PbSnS2 (Pmm2) / PBEsol / cell parameter a 4.115 angstrom / cell length b 5.827 angstrom / lattice parameter c 4.151 angstrom / mass density 6.506 g cm⁻³ / avg. NN distance rNN 2.840 angstrom [experiment: PbSnS2 (teallite, Pnma): density 6.501 g/cm³]
TiMoS4 (Pm) / optB88-vdW / N(E) within ~0.2 eV of EF 0.619 states/eV per atom
FeSi-type ruthenium monosilicide (P2_13), under biaxial strain of +3% in the (001) plane / PBEsol / wavenumber of the lowest-lying optical phonon at the Brillouin zone centre (negative if imaginary) 153.0 cm^-1
ordered In0.5Ga0.5Se, freestanding sheet, in-plane strain: -0.75%, biaxial / r2SCAN / CBM effective mass 0.17 m_0
PtGe (platinum monogermanide) (P2_13) / PW91 / N(E) within ~0.2 eV of EF 0.304 states/eV per atom
4H-carborundum, under biaxial strain of -1.2% in the (0001) plane / PBE / perpendicular strain ε⊥ along the (0001) normal 0.233 %
HfZrTi2O8 (Cmm2) / r2SCAN / theoretical smallest direct gap 2.836 eV
Ni2GeSi (Pmn21), +2% biaxial strain in the (001) plane / PBEsol (remark: doubtful) / strain energy per atom 8.356 meV per atom
NdBC (I4mm) / r2SCAN / net magnetic moment μ 1.02 μB/atom
Fe3Co3Zn2C2 (P4mm) / r2SCAN / N(E) within ~0.2 eV of EF 0.654 states/eV per atom / spin polarisation in the vicinity of the Fermi level -44.95 % / largest local spin magnetic moment μ_spin 2.237 Bohr magnetons
Mo3ReS8 (P-6m2), pressurized to 1 GPa / GFN1-xTB (tight binding) (remark: doubtful: it relaxed to a cell whose proportions differ from the given one's by over 8%) / mean atomic volume 17.4 Å3/atom
Mg2Co3Ni3C2 (P4mm) / r2SCAN / N(E) within ~0.2 eV of EF 0.647 states/eV per atom / ΔE relative to the Pmmm configuration 5.066 meV per atom
GaIn5N6 (P3m1) / PBEsol / mean atomic volume 14.8 Å3/atom
HfTi3Si2Ge2 (Pm), pressurized to 3 GPa / LDA / N(E) within ~0.2 eV of EF 0.272 states/eV per atom
ordered HgSe0.8Te0.2 (I-4m2) / PBEsol0 / theoretical electronic band gap 0.42 eV
ordered Sn0.5Ge0.25Si0.25 (R3m), under uniaxial strain of +2.4% in the [11-20] direction / PET-MAD-S 1.6 (machine-learned potential) / mean atomic volume 28.5 Å3/atom
CoPtCu (P3m1) / MACE-MPA-0 (machine-learned potential) / mean atomic volume 13.2 Å3/atom
Li2Y (Fd-3m) / LDA / N(E) within ~0.2 eV of EF 0.860 states/eV per atom / arithmetic mean of the Voigt and Reuss shear moduli 9.11 GPa / VRH-averaged elastic modulus E 24.62 GPa / C11 42.97 GPa / C12 19.95 GPa / C44 7.79 GPa
Nb (columbium) / MACE-MPA-0 (machine-learned potential) / C11 233.4 GPa / C12 120.2 GPa / C44 -16.71 GPa [experiment: C11 247 GPa (bcc), C12 134 GPa, C44 28 GPa (bcc, single crystal, ultrasonic)]
La4S3Te3 (R3m) / PBE+D3(BJ) / theoretical electronic band gap 0.88 eV
OsO3 (osmium(VI) oxide) (Pm-3m) / PBE / mean atomic volume 13.4 Å3/atom
Rb2SiF6 (rubidium silicofluoride) (Fm-3m), under uniaxial strain of +1% in the [111] direction / vdW-DF / mean atomic volume 17.1 Å3/atom
rhombohedral germanium(II) selenide, under biaxial strain of +1% in the (0001) plane / PET-MAD-S 1.6 (machine-learned potential) (remark: doubtful: it relaxed to a cell whose proportions differ from the given one's by over 8%) / wavenumber of the lowest-lying optical phonon at the Brillouin zone centre (negative if imaginary) 118.8 cm^-1
BiSbSe2Te (R3m), under biaxial strain of -1.5% in the (0001) plane / r2SCAN+D3(BJ) / strain energy per atom 3.693 meV per atom / half-trace of the in-plane stress tensor (compression negative) -1.322 GPa
PbZrO2Se (P4/mmm), at 15 GPa / PBE (remark: doubtful: the cell may not be fully relaxed) / CBM effective mass 0.12 m_0
NiRu2 (I4/mmm) / MACE-MPA-0 (machine-learned potential) / mean atomic volume 13.1 Å3/atom
GaBNAs (P-6m2) / r2SCAN+D4 / wavenumber of the lowest-lying optical phonon at the Brillouin zone centre (negative if imaginary) 47.79 cm^-1
AlTlNP (P3m1) / RPBE / theoretical electronic band gap 0.00 eV
Ni (nickel) / MEAM (force field) / mean atomic volume 10.9 Å3/atom [experiment: volume 10.94 Å³/atom (diffraction)]
Ba2SrTi3O9 (Pmm2) / PBE / formation energy from the elements -3.11 eV per atom
IrAg2CuAl2 (P-4m2), pressurized to 8 GPa / PBEsol / N(E) within ~0.2 eV of EF 0.326 states/eV per atom
CuAu-ordered Ga0.5Al0.5N (P-4m2), under biaxial strain of -1.5% in the (110) plane / SevenNet-l3i5 (machine-learned potential) / mean atomic volume 11.0 Å3/atom